With PBE+D3(BJ), we obtain for NbW3Se8 in Imm2 (-4.5% uniaxial strain along [001]) (remark: doubtful) a D(E) averaged from about 0.4 eV below to about 0.4 eV above EF of 0.291 states/eV per atom.

Calculations on InAlSb₂ (indium aluminum antimonide) in P3m1 (under uniaxial strain of +2% in the [112̄0] direction, other dimensions fixed) with HSE06 hybrid DFT yield a calculated minimum direct band gap of 0.777 eV.

With DFT (PBE), we obtain for MgHgZn₂S₄ (magnesium mercury zinc sulfide) in P3m1 (+2.4% (0001) biaxial strain) a lattice constant a of 4.078 angstrom, a lattice constant c of 12.89 angstrom, a mass per unit volume of 4.328 g/cm3, an average nearest-neighbor distance of 2.422 angstrom, a min. Hg–1NN distance of 2.558 angstrom and a longest Hg–neighbour distance in the first coordination sphere of 2.585 angstrom.

Calculations on Zn₃HgTe₄ (zinc mercury telluride) in Amm2 (chemically ordered, Imm2) with MACE-MPA-0 (machine-learned potential) yield an energy relative to the P4̄3m ordering of 1.553 meV/atom.

With DFT (PBEsol), we obtain for BN in Fm-3m a calculated minimum direct band gap of 5.803 eV. In experiments on BN (hexagonal layered, P63/mmc), the smallest direct gap is 6.36 eV (film, 300 K, photocurrent excitation spectroscopy).

Calculations on VMoC₂ (vanadium molybdenum carbide) in P4/mmm with DFT-LDA yield a calculated energy gap of 0.00 eV.

Calculations on VNiSi in F-43m with PET-OMat-S (machine-learned potential) (remark: without LO-TO splitting) yield a maximum zone-center phonon frequency (no LO-TO splitting) of 335 cm-1.

With PBE+D3(BJ), we obtain for PtNiTe2 in R3m a calculated energy gap of 0.00 eV.

Calculations on YRh3C in Pm-3m (-1.5% uniaxial strain along [111]) with PET-OMAD-S (machine-learned potential) yield an E_strain of 1.971 meV/atom and a σ_uniaxial (tensile > 0) of -3.004 GPa.

Calculations on a sheet of SnGeTe4 with HSE06+D3(BJ) (remark: doubtful: this k-mesh is coarse for a metal) yield a work function Φ of 5.21 eV.

Calculations on GeWO5 in I4mm with DFT (PBEsol) (remark: without LO-TO splitting) yield a maximum zone-center phonon frequency (no LO-TO splitting) of 1048 cm-1.

With HSE06@PBE, we obtain for HfSnS3O in Cm (+3.6% uniaxial strain along [010]) a calculated minimum direct band gap of 1.500 eV.

With PW91, we obtain for CoCuAl intermetallic in F4̄3m (+1.5% (111) biaxial strain, out-of-plane dimension fixed) a net magnetic moment μ of 0.33 Bohr magnetons per atom.

Calculations on zinc-blende SiGe with GFN1-xTB (tight binding) yield a cell volume per atom of 23.1 A^3/atom.

With HSE06@PBE, we obtain for In3GaSe2S2 in P3m1 a calculated energy gap of 1.01 eV.

With r2SCAN meta-GGA, we obtain for Ga₂AlAs₂Sb in P3m1 (remark: doubtful: the gap is so narrow that the bands may be inverted) a reciprocal of the direction-averaged inverse hole effective mass of 0.113 m_0.